Calculated properties

Compound; Space group; System; experiment; Method; Remark; Theoretical bandgap [eV]
BiCdFO2; P2_1/m; -; -; MS2; -; 2.81
AlGaK4Li2P4; I222; P = 4 GPa; -; HSE; -; 2.66
Se2Sn; R-3m; uniaxial strain ∥ [11-20]: +3%; unstrained Se2Sn (1T layered hexagonal (trigonal), P-3m1): band gap 1.21 eV (77.6 K, scanning tunneling spectroscopy); HSE03; -; 0.78
Bi2GaS6Sb; R3m; P = 6 GPa; -; PBEsol+D3(BJ); doubtful: the gap is so narrow that the bands may be crossed or inverted; 0.02
Mo4S4Se6V; P3m1; in the VSn4S4Se6 lattice; -; PBEsol+DMFT; -; 0.00
CdSe8Zn7; P3m1; -; -; HSE; -; 1.98
CoLa6Sn2; P-62m; +1.5% biaxial strain parallel to (0001); -; r2SCAN+rVV10; -; 0.00
BrCuSSr; P4/nmm; -; -; r²SCAN; -; 0.62
Ca4GeNi4Si3; R3; +3% biaxial strain parallel to (0001); -; OFR2; -; 0.00
Al5Ni4Ta; P4/mmm; +1.5% biaxial strain parallel to (001); -; HSE; -; 0.00
AlInN2Ti6; P4/mmm; -; -; HSE; -; 0.00
C12H10Cl2HgN2O4; P-1; -3% biaxial strain in the (001) plane; -; vdW-DF3-opt2; -; 2.25
Ga4MnO8Zn; F-43m; -; -; HSE; -; 2.81
C8H6BrN3O2; P-1; -2.4% biaxial strain parallel to (001); -; LDA; -; 2.86
Au7Ni2SbSn2; P-3m1; P = 12 GPa; -; GGA-PBEsol; -; 0.00
AgF5Hg; C2/m; in the CuHgF5 lattice; -; GGA-PBEsol; -; 0.00
stannite CdCu2SnTe4; -; -; -; revPBE0; -; 1.33
AsIn5Sb4; I-4; -; -; LDA; -; 0.00
KS2Yb; P6_3/mmc; -; -; r²SCAN; "doubtful: two programs disagree under PBEsol; 4f levels left out"; 2.83
WZ InP; -; -1.6% biaxial strain parallel to (10-10); InP (P63mc): band gap 1.42 eV (nanostructure, 300 K, photoluminescence); vdW-DF3-opt2; -; 0.56
AlGa3P4; P3m1; -; -; HSE; -; 2.19
CdHg3Se8Zn4; P3m1; under biaxial strain of +1.6% in the (10-10) plane, other dimensions fixed; -; Hartree-Fock; -; 6.33
BrISn; Pnma; +1.5% biaxial strain parallel to (001); -; GW (G₀W₀@HSE06); -; 3.60
RaPbCl6; R-3; -; -; M05; -; 3.70